alpha-BiFeO$_3$ / PBEsol / volume 12.1 Å³ per atom; vs lab value: volume = 12.36 Å³/atom (296 K, diffraction)
PbSi4C5 in R3m / RPBE / electron effective mass 0.38 electron masses
Mo3 Nb1 S7 Se1 in Pm, No. 6, +1.5% biaxial strain parallel to (001) / r²SCAN+D3(BJ) / lattice constant a 5.683 Å / lattice constant b 3.280 Å / lattice constant c 12.19 Å / density 5.001 g/cm³ / mean distance to the nearest neighbour 2.429 Å / shortest distance from Mo to its first shell of neighbours 2.411 Å
As1 Nb1 Te4, isolated sheet / PBE / formation energy -0.05 eV per atom
Ba2TiReO6 in Fm-3m / MACE-MPA-0 (machine-learned potential) / volume 13.5 Å³ per atom
ordered ZnS$_{0.5}$Se$_{0.5}$ in R-3m, No. 166 / PBEsol (remark: without LO-TO splitting) / highest zone-center phonon 236 cm⁻¹
2H-Si$_{0.5}$Ge$_{0.5}$ / GFN1-xTB (tight binding) / calculated smallest direct gap 1.050 eV
Hg1 N1 Sb1 Zr1 in P3m1, No. 156 / PBEsol / mean Fermi velocity 2.631 10⁵ m/s